{"formula": "NiRu", "sg": "P4/mmm", "case": "(110) surface, 10.9 Å film", "xc": "DFT-PBEsol", "E_vac − EF [eV]": 5.0}
{"formula": "Mg3ZnO4", "sg": "Cmmm", "xc": "RPBE", "remark": "doubtful: it includes the strain energy of another functional's geometry", "formation energy from the elements [eV/atom]": -2.2}
{"formula": "Cu₂PbGeS₄", "sg": "I4̄", "case": "with -1.2% equibiaxial strain parallel to (001) in the ordered crystal's frame", "xc": "DFT-PBEsol", "a [Å]": 5.414, "unit cell dimension c [Å]": 11.48}
{"formula": "Ba₃Al₂Si₂", "sg": "Immm", "case": "(010) surface, 7.5-Å-thick slab", "xc": "DFT-PBEsol", "E_vac − EF [eV]": 3.2}
{"formula": "ordered Ga₁.₅Al₀.₅O₃", "sg": "Cm", "case": "point defect N(O) (site 3 of 6), x_N = 8.33%", "xc": "HSE06@PBE", "calculated largest eigenvalue gap in the neighborhood of the Fermi level [eV]": 2.369, "calculated HOMO-LUMO gap [eV]": 1.401, "net spin magnetization integrated over the cell [μ_B]": 1, "largest local magnetic moment (spin contribution) [μ_B]": 0.226, "experiment": "Ga1.5Al0.5O3 (alloy, monoclinic beta, C2/m): band gap 5.15 eV (film, XPS energy loss onset)"}
{"formula": "3C-SiC", "sg": "F-43m", "xc": "PBE0@PBE", "calculated band gap [eV]": 2.9, "experiment": "band gap 2.2 eV (3C, 298 K)"}
{"formula": "ScInAl₂O₆", "sg": "P3̄m1", "case": "(101̄0) surface, 11.2-Å-thick slab", "xc": "DFT-PBEsol", "electron affinity (EA) [eV]": 3.9}
{"formula": "ordered Ge₁.₅Si₁.₅N₄", "sg": "Cc", "case": "point defect Al(Ge) (site 1 of 3), 1-in-6 replacement", "xc": "DFT-PBE", "energy of substitution [eV]": -1.2}
{"formula": "wurtzite gallium(III) nitride", "sg": "P6₃mc", "case": "(101̄0) surface, 11.0-Å-thick slab", "xc": "HSE06@PBE", "calculated band gap [eV]": 2.8, "experiment": "bulk GaN (P63mc): band gap 3.34 eV"}
{"formula": "La₃YO₆", "sg": "Pm", "case": "point defect F(O) (site 1 of 6), x_F = 16.7%", "xc": "hybrid DFT (HSE06)", "calculated largest eigenvalue gap in the neighborhood of the Fermi level [eV]": 4.166, "calculated HOMO-LUMO gap [eV]": 0.525, "net spin magnetization integrated over the cell [μ_B]": 1, "largest local magnetic moment (spin contribution) [μ_B]": 0.203}
{"formula": "B1 germanium carbide", "case": "(001) surface, 15.2-Å-thick slab", "xc": "r2SCAN+D3(BJ)", "E_vac − EF [eV]": 4.6}
{"formula": "KLaTi2O6", "sg": "I-42m", "xc": "DFT-PBEsol", "a [Å]": 5.458, "unit cell dimension c [Å]": 7.837, "density ρ [g/cm^3]": 5.259, "⟨dNN⟩ [Å]": 2.076, "minimum distance between any two atoms [Å]": 1.952}